DFT results

| Compound | Space group | Case | expt. | Functional | Theoretical Eg [eV] |
|---|---|---|---|---|---|
| Hf2VW | Fm-3m | - | - | r²SCAN+D3(BJ) | 0.0 |
| orthorhombic Al6As5Sb | C222 | - | - | HSE06 hybrid DFT | 1.8 |
| tetragonal AgSc2AsSe2 | I-4m2 | - | - | HSE06 hybrid DFT | 1.9 |
| tetragonal LaNiP (lanthanum nickel phosphide) | I4_1md | on the lattice of LaNiAs | - | PBEsol+DMFT | 0.0 |
| orthorhombic BaAl2O4 (barium aluminate) | Ama2 | +1% biaxial strain in the (001) plane | BaAl2O4 (P63): optical gap = 6.5 eV (roughly, at 10 K, by ultraviolet excitation spectroscopy, on a powder) | DD-RSH-CAM | 7.8 |
| monoclinic B4NP2As | Cm | - | - | TPSSh | 1.0 |
| orthorhombic InGa6P7 (indium gallium phosphide) | Imm2 | - | - | DFT-LDA | 1.3 |
| orthorhombic HgCd4SSe4 | Imm2 | - | - | r2SCAN meta-GGA | 0.7 |
| orthorhombic CaLaNiCu intermetallic | Amm2 | -4.5% uniaxial strain along [001], other dimensions held | - | TM | 0.0 |
| tetragonal Rb2SBr4 | I4/mmm | - | - | DFT (PBEsol) | 1.8 |
| half-Heusler HfPtPb | F-43m | - | - | AM05 | 0.8 |
| rhombohedral Ba3MoO6 (barium molybdenum oxide) | R-3 | - | - | HSE06 hybrid DFT | 3.8 |
| C40 VSi2 | P6222 | - | band gap = 0 eV (a metal, no gap) | DFT-LDA | 0.0 |
| tetragonal PdCd intermetallic | P4/mmm | - | - | DFT (PBEsol) | 0.0 |
| HgMg3S2Te2 | R3m | - | - | HSE06 hybrid DFT | 1.0 |
| hexagonal SrAg5 intermetallic | P6/mmm | on the lattice of SrMg5 | - | HISS | 0.0 |
| rhombohedral CaPS3 | R-3 | - | - | DFT-LDA | 2.6 |
| orthorhombic HfVB4 (hafnium vanadium boride) | Pmmm | 1 + 1 superlattice | - | r2SCAN meta-GGA | 0.0 |
| orthorhombic Y2PdAuAl4 intermetallic | Amm2 | - | - | AM05 | 0.0 |
| rhombohedral ScFClI | R3m | - | - | HSE06+D3(BJ) | 2.6 |
| cubic Ti3GaN (titanium gallium nitride) | Pm-3m | - | - | HISS | 0.0 |
| orthorhombic Ca2HgF6 (calcium mercury fluoride) | Immm | +1.2% biaxial strain in the (001) plane | - | AM05 | 3.1 |
| cubic RhPdAs (rhodium palladium arsenide) | F-43m | - | - | DFT (PBEsol) | 0.0 |
| trigonal YNi2P2 (yttrium nickel phosphide) | P-3m1 | on the lattice of ScNi2P2 | - | r2SCAN meta-GGA | 0.0 |